DFT results

formula  symmetry  system  measured  method  bulk modulus [GPa]
hexagonal NbSb  P6_3/mmc, no. 194  -  -  r2SCAN  129
cubic PtLu  Pm-3m, no. 221  -  -  r2SCAN  137
cubic Co2VHf  Fm-3m, no. 225  -  -  r2SCAN  174
AcCl3  P63/m  -  -  r2SCAN  30
tetragonal Be2YSi2  I4/mmm, no. 139  non-spin-polarized  -  r2SCAN  102
orthorhombic Os2ThB2  Fddd, no. 70  -  -  r2SCAN  223
NdNiGa  Pnma  -  -  PBE  81
trigonal Tl5RbO3  P31m, no. 157  -  -  r2SCAN+rVV10  27
tetragonal PbPt9  I4/mmm, no. 139  -  -  r2SCAN  229
zirconium carbosulfide MAX phase  P6_3/mmc, no. 194  -  bulk modulus = 186 GPa (powder, 295 K, synchrotron XRD in a diamond anvil cell to 46 GPa)  r2SCAN  172
GdCoSi2  Cmcm  -  -  PBE  121
monoclinic HfNaKO3  C2/c, no. 15  -  -  r2SCAN  57